Benchmark for Ti5Al2C3 (R-3m)

### Lattice constant c
| source | value | notes |
|---|---|---|
| expt. | 48.23 Å | powder, X-ray diffraction |
| r2SCAN meta-GGA | 48.49 Å | calculated |
| GGA-PBEsol | 48.21 Å | calculated |
| GGA-PBE | 48.57 Å | calculated |
| DFT-LDA | 47.73 Å | calculated |

### Lattice constant a
| source | value | notes |
|---|---|---|
| expt. | 3.064 Å | powder, X-ray diffraction |
| DFT-LDA | 3.023 Å | calculated |
| r2SCAN meta-GGA | 3.064 Å | calculated |
| GGA-PBE | 3.074 Å | calculated |
| GGA-PBEsol | 3.045 Å | calculated |